## Mg2LuAu2Ga2 [R-3m]
PET-OMat-S (machine-learned potential) results
atomic volume: 19.7 Å³/atom

## WSSe [P3m1], -0.75% biaxial strain in the (0001) plane
HSE06+D3 results
atomic volume: 18.9 Å³/atom

## B$_4$Cr$_2$InTa [Pmmm, no. 47]
PET-OMat-S (machine-learned potential) results
atomic volume: 10.4 Å³/atom

## AgAuK$_2$P$_2$Rb$_2$ [Pm, no. 6]
HSE results
atomic volume: 30.2 Å³/atom

## Ba$_3$HfO$_9$Ti$_2$ [Amm2, no. 38]
PET-OMat-S (machine-learned potential) results
atomic volume: 14.1 Å³/atom

## TaW$_7$ [C2/m, no. 12], uniaxial strain ∥ [100]: +0.8%
GFN1-xTB (tight binding) results
atomic volume: 16.7 Å³/atom

## Sr2MgNbO6 [C2/m], -3% biaxial strain in the (001) plane
r²SCAN results
atomic volume: 12.3 Å³/atom

## lead tetragermanate [C2, no. 5]
r²SCAN results
atomic volume: 12.8 Å³/atom
observed: volume 12.59 Å³/atom (diffraction)

## Hg$_6$Mg$_2$Sr [Immm, no. 71], +1.2% (001) biaxial strain
GGA-PBEsol results
atomic volume: 24.1 Å³/atom

## Ba$_2$PdRhSn$_4$ [Amm2, no. 38]
GGA-PBEsol results
atomic volume: 26.3 Å³/atom

## magnesium metasilicate post-perovskite [Cmcm, no. 63], -1% (001) biaxial strain
PET-OMAD-S (machine-learned potential) results
atomic volume: 8.1 Å³/atom
observed: unstrained MgSiO3 (Pbca): volume 10.41 Å³/atom (diffraction)

## Ba$_2$BiInS$_5$ [Cmc2$_1$, no. 36]
HSE results
atomic volume: 27.5 Å³/atom
observed: volume 27.36 Å³/atom (293 K, diffraction)

## Cu2Al [Immm]
GGA-PBEsol results
atomic volume: 12.3 Å³/atom

## InSb$_2$Se$_4$ [C2/m, no. 12], ordered, space group C2/m, 47% unlike pairs
rev-vdW-DF2 results
atomic volume: 26.8 Å³/atom

## GeLaNbO$_6$ [P$\bar{3}$1c, no. 163]
HSE results
atomic volume: 13.2 Å³/atom

## AlBi3Mo4N12 [C2]
r²SCAN results
atomic volume: 14.6 Å³/atom

## Al$_4$BaPbS$_8$ [P422, no. 89], +1.5% (100) biaxial strain
GGA-PBEsol results
atomic volume: 24.1 Å³/atom

## chalcopyrite AgAlS2 [I-42d]
BEEF-vdW results
atomic volume: 22.0 Å³/atom
observed: volume 20.80 Å³/atom (diffraction)

## Ta$_5$W$_3$ [P4/mmm, no. 123]
EAM (force field) results
atomic volume: 17.1 Å³/atom

## Co$_3$Ge$_4$Ni$_5$ [P3m1, no. 156]
r²SCAN results
remark: doubtful: the cells may be in different spin or electronic states, so their differences needn't come from the stated change
atomic volume: 11.4 Å³/atom

## CdGeCl4 [C2/m]
LDA results
atomic volume: 23.5 Å³/atom

## anorpiment (arsenic trisulfide) [P$\bar{1}$, no. 2], pressure: 2 GPa
r²SCAN+D3(BJ) results
atomic volume: 22.5 Å³/atom
observed: As2S3 (P-1) at ambient pressure: volume 24.42 Å³/atom (diffraction)

## Rb$_2$S$_4$SeTe [P1, no. 1], uniaxial strain ∥ [001]: -2.4%
HSE results
atomic volume: 32.4 Å³/atom

## FeMn$_2$Pt$_3$ [P3m1, no. 156]
HSE results
remark: not the ground state
atomic volume: 15.1 Å³/atom

## AsCaMgPSr [Cmc2$_1$, no. 36], +2.4% (100) biaxial strain
HSE results
atomic volume: 26.9 Å³/atom

## La$_2$O$_4$Pb [Fd$\bar{3}$m, no. 227]
MACE-MPA-0 (machine-learned potential) results
atomic volume: 19.9 Å³/atom

## Cd$_2$Se$_3$Te$_2$Zn$_3$ [R3m, no. 160], pressure: 1 GPa
HSE results
atomic volume: 27.2 Å³/atom

## AgNi$_2$S$_4$ [P2/m, no. 10], -1.6% (001) biaxial strain
PET-OMat-S (machine-learned potential) results
atomic volume: 17.1 Å³/atom

## In2Cu2Hf2Se5S [Pm], -1.5% uniaxial strain along [100]
r²SCAN results
atomic volume: 23.9 Å³/atom

## Co$_3$FeTi$_{12}$ [C2/m, no. 12], -2% (001) biaxial strain
r²SCAN results
atomic volume: 14.5 Å³/atom

## B8 aluminum arsenide, uniaxial strain ∥ [0001]: +1%
OFR2 results
atomic volume: 18.1 Å³/atom
observed: unstrained AlAs (F-43m): volume 22.67 Å³/atom (diffraction)

## Al$_3$InSb$_4$ [Fmmm, no. 69]
CHGNet 0.3.0 (machine-learned potential) results
remark: doubtful
atomic volume: 25.6 Å³/atom